First-principles data

A 2D sheet of CuCoSeTe (on the lattice of FeCoSeTe) was studied in DFT (LDA), where its density of states within about 0.2 eV of the Fermi energy equals 1.005 states/eV per atom, its spin polarization near the Fermi level equals -41.57 % and its largest local spin magnetic moment μ_spin equals 1.471 Bohr magnetons. B2NP [P-6m2] (at 6 GPa) was studied in HSE06@PBE, where its computed Eg^dir equals 0.623 eV. Within r2SCAN+rVV10, Y2O3 (yttrium oxide) [R-3c] is found to have a V/N of 14.5 A^3/atom. As measured, Y2O3 (Ia-3) has a volume of 14.91 Å³/atom (diffraction). Within DFT-PBEsol, Li2NiMn3O8 [R3m] is found to have a net magnetization of 0.50 μB per atom. When LiNi0.5Mn1.5O4 (cation-ordered cubic spinel, P4332) is measured, the saturation moment per atom is 0.4571 μB (powder, 2 K, VSM magnetization isotherm). CuZn2ScSe4 (copper zinc scandium selenide) [I-42m] was studied in optB86b-vdW, where its computed Eg^dir equals 1.447 eV. monoclinic CoGe [C2/m] was studied in DFT-r2SCAN, where its density of states within about 0.2 eV of the Fermi energy equals 0.483 states/eV per atom. Within DFT-r2SCAN, B2 CoGa [Pm-3m] (-3% biaxial strain in the (001) plane) is found to have a ρ of 9.411 g cm⁻³, a mean nearest-neighbor separation of 2.456 Å, a shortest bond length from Co to its first coordination sphere of 2.456 Å, a first-shell Co bond distance (max.) of 2.456 Å and a lattice strain perpendicular to the (001) planes of 4.903 %. HfNbTi2O8 (hafnium niobium titanium oxide) [P422] was studied in DFT (LDA) (remark: doubtful), where its density of states within about 0.4 eV of the Fermi energy equals 0.349 states/eV per atom and its spin polarization near the Fermi level equals 49.43 %. CdPbPCl [P3m1] was studied in DFT-r2SCAN (remark: doubtful: it includes the strain energy of another functional's geometry), where its E_f equals -0.20 eV atom⁻¹. ordered Ba0.5Sr0.5Al4 [Cmmm] was studied in MACE-MPA-0 (machine-learned potential) (remark: without LO-TO splitting), where its highest Γ-point phonon frequency equals 321 cm-1. MgSnO2 [P4/nmm] was studied in HSEsol, where its computed band-gap energy equals 2.15 eV. Within WC, MnCoPdNi intermetallic [Pmm2] is found to have a density of states within about 0.2 eV of the Fermi energy of 0.789 states/eV per atom, a mean Fermi velocity ⟨vF⟩ of 2.855 10⁵ m/s, a spin polarization near the Fermi level of -51.24 % and a largest local spin magnetic moment μ_spin of 3.369 Bohr magnetons.